Computed values

Formula & Space group & System & expt. & Theory & Remark & Result \\
\hline
HfZrTiN$_3$ & P3m1 & +1.5% biaxial strain in the (0001) plane & - & GGA-PBEsol & - & relative change in the (0001) interplanar spacing -1.222 % \\
Ba$_2$OS & R$\bar{3}$m & - & - & GGA-PBEsol & - & lowest zone-center optical phonon frequency (negative if imaginary) 64.27 cm-1; ε$_∞$ (isotropic average) 4.917; n$_{avg}$ (long-wavelength limit, mean over directions) 2.217 \\
BaGeSi3O9 & P-6c2 & - & - & rigid-ion Morse (force field) & - & compression modulus 119 GPa \\
Lu & P6$_3$/mmc & at 2 GPa & - & GGA-PBEsol & doubtful & mean Fermi velocity ⟨v$_F$⟩ 3.105 10⁵ m/s \\
half-Heusler YPtBi & - & +0.8% uniaxial strain along [001] & - & PW91 & - & atomic volume 26 Å3/atom \\
InGaN$_2$ & P3m1 & P3m1 order with 38% unlike pairs & - & PET-OMat-S (machine-learned potential) & - & E$_f$ -0.2 eV atom⁻¹ \\
WNi2Si3 & Pmc21 & - & - & GGA-PBE & - & net spin moment 0.0 μB/atom \\
YZnPO & R$\bar{3}$m & -0.8% biaxial strain in the (10-10) plane & unstrained YZnPO (R-3m): a = 3.883 Å & GGA-PBEsol & - & unit cell dimension a 3.857 Å; unit cell dimension c 29.75 Å; ρ$_{calc}$ 5.269 g/cc; mean nearest-neighbour (NN) spacing 2.287 Å; shortest center-to-vertex distance in the Y coordination polyhedron 2.228 Å; longest Y–X distance (X = first-shell neighbor) 2.293 Å \\
Y3GaN4 & P3m1 & - & - & GW (G0W0@PBE) & - & calculated minimum vertical band gap 1.853 eV \\
Sc$_3$AlO$_6$ & R3 & - & - & MACE-MPA-0 (machine-learned potential) & without LO-TO splitting & highest-frequency Γ mode without LO–TO splitting 642 cm-1 \\
CuGaAsCl & I2$_1$2$_1$2$_1$ & - & - & PBE+D3(BJ) & - & effective mass of electrons 0.10 m_0 \\
Cd$_3$SeTe$_2$ & I$\bar{4}$m2 & - & - & LDA & - & C33 61.49 GPa; C44 19.75 GPa; isotropic Poisson ratio (VRH) 0.373; longitudinal wave speed c$_L$ in a polycrystal 3.450 km s⁻¹; shear sound speed (polycrystalline) 1.553 km s⁻¹; Debye temperature from elastic wave velocities 165.7 K \\
HfTi$_4$V$_2$N$_7$ & R3m & -0.75% biaxial strain in the (0001) plane & - & PET-OMat-S (machine-learned potential) & - & E$_{strained}$ − E$_{unstrained}$ 1.520 meV atom⁻¹; mean biaxial stress (tension positive) -3.372 GPa \\
SrCaO$_2$ & R$\bar{3}$m & - & - & GGA-PBE & - & C13 51.51 GPa; C33 180.9 GPa; C44 62.67 GPa \\
SnSTe & - & freestanding sheet & - & LDA & doubtful & E$_{vac}$ − E$_F$ 5.6 eV \\
Na$_3$HF$_2$ & C2/m & - & - & HSE06@PBE & - & calculated E$_{gap}$ 5.3 eV \\
K$_2$W$_3$O$_9$ & P$\bar{3}$m1 & -1% uniaxial strain along [11-20] & - & MACE-MPA-0 (machine-learned potential) & - & atomic volume 13 Å3/atom \\
zinc-blende InN & - & -1.5% uniaxial strain along [110] & - & GGA-PBE & - & E$_{strained}$ − E$_{unstrained}$ 1.606 meV atom⁻¹; uniaxial stress (tension positive) -2.137 GPa \\
Al$_2$BiSe$_4$ & P4/nnc & on the lattice of Ga2BiSe4 & - & HSEsol & - & calculated E$_{gap}$ 3.0 eV \\
AsSbSeTe2 & R3m & - & - & HSE06@PBE & doubtful: the step to a band edge, which was taken from another method's bands, may not hold here & calculated minimum vertical band gap 0.252 eV \\
L10 NiFe & P4/mmm & +0.8% uniaxial strain along [001] & unstrained Fe0.5Ni0.5 (alloy, Fm-3m): ordered moment = 2.6 μB (for Fe, neutron diffraction and magnetometry) & GGA-PBEsol & - & electronic density of states near the Fermi level (within about 0.2 eV) 0.639 states/eV per atom; mean Fermi velocity ⟨v$_F$⟩ 4.565 10⁵ m/s; spin polarization near the Fermi level -30.62 %; highest spin magnetic moment among all atomic sites 2.530 μ_B; E$_{strained}$ − E$_{unstrained}$ 0.477 meV atom⁻¹; uniaxial stress (tension positive) 1.783 GPa \\
β-AgBiSe$_2$ & - & - & volume = 24.77 Å³/atom (diffraction) & PET-OMat-S (machine-learned potential) & - & atomic volume 25 Å3/atom \\
BaHCl & P6$_3$/mmc & on the lattice of SrHCl & - & HSE03 & - & calculated minimum vertical band gap 4.505 eV \\
W2Ta3 & Fmmm & -2% uniaxial strain along [100] & - & GGA-PBEsol & - & electronic density of states near the Fermi level (within about 0.2 eV) 0.819 states/eV per atom; E$_{strained}$ − E$_{unstrained}$ 5.692 meV atom⁻¹; uniaxial stress (tension positive) -5.169 GPa \\